DFT results

Compound; Symmetry; Functional; Volume [Å³/atom]; measured
BaCaCdPAs; Cmc21; PBEsol; 26.7; -
PdNiSn; P21/m; PBEsol; 15.3; -
Ni2Y3Si2; Immm, orthorhombic; r2SCAN; 20.1; -
ZrCo2As2; P4/nmm; MACE-MPA-0 (machine-learned potential); 14.7; -
PbNi5As; P4/mmm, tetragonal; HSE06; 13.1; -
GaHf2N; R-3m, rhombohedral; PET-OMat-S (machine-learned potential); 15.6; -
CuAu2Pd2; C2/m, monoclinic; r2SCAN; 15.3; -
ordered In0.5Al0.5P0.25Sb0.5As0.25; Cmm2, orthorhombic; MACE-MPA-0 (machine-learned potential); 28.5; -
BiIn2O2; Fmmm, orthorhombic; r2SCAN; 19.1; -
Ge5Sb3; Pm-3m, cubic; PBEsol; 22.5; -
ordered ZnSi0.25Ge0.75O3; Cm, monoclinic; rigid-ion Morse (force field); 13.4; -
ScMgS2; R-3m, rhombohedral; PET-MAD-S 1.6 (machine-learned potential); 17.7; -
Al4Nb2Zr; I4/mmm, tetragonal; r2SCAN; 17.5; -
NaBTiO4; I-4; HSE06; 12.7; -
IrRu3; Imm2, orthorhombic; PBEsol; 13.5; -
In3Pd2RuMg3; P-62m, hexagonal; SOGGA; 18.0; -
Ti2MgC; R-3m, rhombohedral; PBEsol; 15.0; -
MgAg2SiTe2S2; C2; PET-MAD-S 1.6+D3(BJ) (machine-learned potential); 25.4; -
HfTi2In; P4/mmm; BEEF-vdW; 19.4; -
SnZn2As3; Cc, monoclinic; PET-MAD-S 1.6 (machine-learned potential); 24.1; -
Ag6Cu2Pd; Immm, orthorhombic; PBEsol; 15.3; -
SbSe; C2/m, monoclinic; LDA; 26.8; -
MoCrCN; P-3m1, trigonal; r2SCAN; 9.1; -
Co2ZrP2; P-3m1, trigonal; SevenNet-l3i5 (machine-learned potential); 14.0; -
Ag6Y2Ca; P6/mmm, hexagonal; PET-OMat-S (machine-learned potential); 22.8; -
Ga4Pt4La3; Immm, orthorhombic; PBEsol; 20.6; -
CuIr3Y4; P4/mmm, tetragonal; r2SCAN; 20.2; -
PbAgCs2Br3Cl3; Fmm2, orthorhombic; vdW-DF3-opt1; 32.1; -
CsCl-type IrSc; -; r2SCAN+rVV10; 16.4; volume = 16.48 Å³/atom (diffraction)
PbSn2S3; P-3m1; PBEsol; 24.2; -
ordered In0.8Ga0.2Te0.6Se0.4; R-3m, rhombohedral; PBEsol; 26.3; -
Hf3ZnO; Cmcm; MACE-MPA-0 (machine-learned potential); 16.3; -